Calculated properties

Compound & Symmetry & System & Method & Remark & Result & experiment \\
\hline
RbAgFeO2 & Cccm & - & r2SCAN & - & largest spin moment on one atom 3.800 μB & - \\
KNaMnO2 & Cccm & - & r2SCAN & - & largest spin moment on one atom 4.300 μB & - \\
BiMn3F12 (bismuth manganese fluoride) & Im-3m & - & r2SCAN & - & largest spin moment on one atom 3.850 μB & - \\
Bi2ScFeO6 & Cm & - & RPBE & - & largest spin moment on one atom 3.630 μB & - \\
HfNbTi2O8 (hafnium niobium titanium oxide) & Cmm2 & pressure: 2.5 GPa & optB88-vdW & - & largest spin moment on one atom 0.277 μB & - \\
ScFeCl6 (scandium iron chloride) & - & sheet & rSCAN & - & largest spin moment on one atom 3.953 μB & - \\
Ca2RuO4 & Cmce & - & HSEsol & - & largest spin moment on one atom 1.510 μB & Ca2RuO4 (S-Pbca (insulating)): ordered moment = 1.3 μB (for Ru, neutron powder diffraction) \\
VS2 (vanadium sulfide) & Pa-3 & - & PBE & - & largest spin moment on one atom 2.967 μB & - \\
La3FePbO8 (lanthanum iron lead oxide) & Cmcm & - & PBE+U & - & largest spin moment on one atom 4.170 μB & - \\
BaCaFeNbO6 & F-43m & - & PBE & doubtful & largest spin moment on one atom 3.970 μB & - \\
paraelectric hexagonal YMnO3 & - & alternating spin-up and spin-down (0001) planes & PBEsol & - & largest spin moment on one atom 3.623 μB; energy relative to the ferromagnetic start -2.36 meV per Mn atom & YMnO3 (hexagonal, P63cm): ordered moment = 2.9 μB (for Mn, 30 K, neutron powder diffraction) \\
LiFePO4 & Pnma & -0.8% (100) biaxial strain & PBE & not the ground state & largest spin moment on one atom 3.601 μB; energy relative to the unstrained cell 0.895 meV/atom; mean in-plane stress, positive in tension -1.408 GPa & unstrained LiFePO4 (olivine, orthorhombic, Pnma): ordered moment = 4.09 μB (for Fe, quoted from earlier work) \\
NaAgCuF4 (sodium silver copper fluoride) & Pc & - & MS2 & - & largest spin moment on one atom 0.767 μB & - \\
NiPS3 & C2/m & +0.75% biaxial strain in the (001) plane & LDA+U & - & largest spin moment on one atom 1.505 μB & unstrained NiPS3 (monoclinic layered honeycomb, C2/m): ordered moment = 1.05 μB (for Ni, quoted from earlier experiment) \\
FeAlO3 (iron aluminum oxide) & R32 & pressure: 6 GPa & r2SCAN & - & largest spin moment on one atom 3.763 μB & - \\
La2FeAlO6 & R-3 & +3% biaxial strain in the (0001) plane & vdW-DF-cx & - & largest spin moment on one atom 3.787 μB & - \\
LiNi2SbO4 & P4/nmm & - & r2SCAN & - & largest spin moment on one atom 0.940 μB & - \\
CuRh2O4 & Fd-3m & at 6 GPa & PW91+U & - & largest spin moment on one atom 0.196 μB & CuRh2O4 (tetragonally distorted spinel, I41/amd) at ambient pressure: ordered moment = 0.56 μB (powder, for Cu, 4 K, neutron scattering) \\
Ba2RuTaO6 (barium ruthenium tantalum oxide) & Fm-3m & - & HSE06 & - & largest spin moment on one atom 0.639 μB & - \\
MgVPCl & P4/mmm & -0.75% (001) biaxial strain & PBEsol & - & largest spin moment on one atom 2.488 μB & - \\
KTiHf2O6 (potassium titanium hafnium oxide) & Amm2 & - & PBEsol & - & largest spin moment on one atom 0.871 μB & - \\
La2CoCuSb4 (lanthanum cobalt copper antimonide) & P-4m2 & +0.75% (001) biaxial strain & PBEsol & doubtful & largest spin moment on one atom 0.608 μB & - \\
Rb4Ni3ZnF12 (rubidium nickel zinc fluoride) & Im-3m & - & PBE+U & - & largest spin moment on one atom 1.840 μB & - \\
Mn6PbGeC2 & P4/mmm & - & revPBE & - & largest spin moment on one atom 2.930 μB & - \\
Li3Mn3SbO8 & C2/m & +3.6% (001) biaxial strain & PBEsol & - & largest spin moment on one atom 4.331 μB; energy relative to the unstrained cell 13.20 meV/atom; mean in-plane stress, positive in tension 5.518 GPa & - \\
SrMn2Si2O7 & Cmcm & - & r2SCAN & - & largest spin moment on one atom 4.480 μB & - \\
Cr8GeSi13 & Cm & - & PBE & - & largest spin moment on one atom 0.350 μB & - \\
Gd2Cu6P5 (gadolinium copper phosphide) & I4/mmm & - & PBE+U & - & largest spin moment on one atom 6.900 μB & - \\
Ba2Mn2Sb3Bi & Immm & +3% (001) biaxial strain & PBE & - & largest spin moment on one atom 3.834 μB; energy relative to the unstrained cell 12.09 meV/atom; mean in-plane stress, positive in tension 2.008 GPa & - \\
NiO (nickel oxide) & R-3m & - & PBE & - & largest spin moment on one atom 1.369 μB & ordered moment = 1.8 μB (NaCl type, rhombohedrally distorted, for Ni) \\
Sr2CoSn2O7 (strontium cobalt tin oxide) & P-42_1m & - & r2SCAN & - & largest spin moment on one atom 2.630 μB & - \\
MgCuZn4O6 & P3m1 & +1.5% biaxial strain in the (0001) plane & PBE & - & largest spin moment on one atom 0.313 μB; energy relative to the unstrained cell 3.461 meV/atom; mean in-plane stress, positive in tension 2.861 GPa & - \\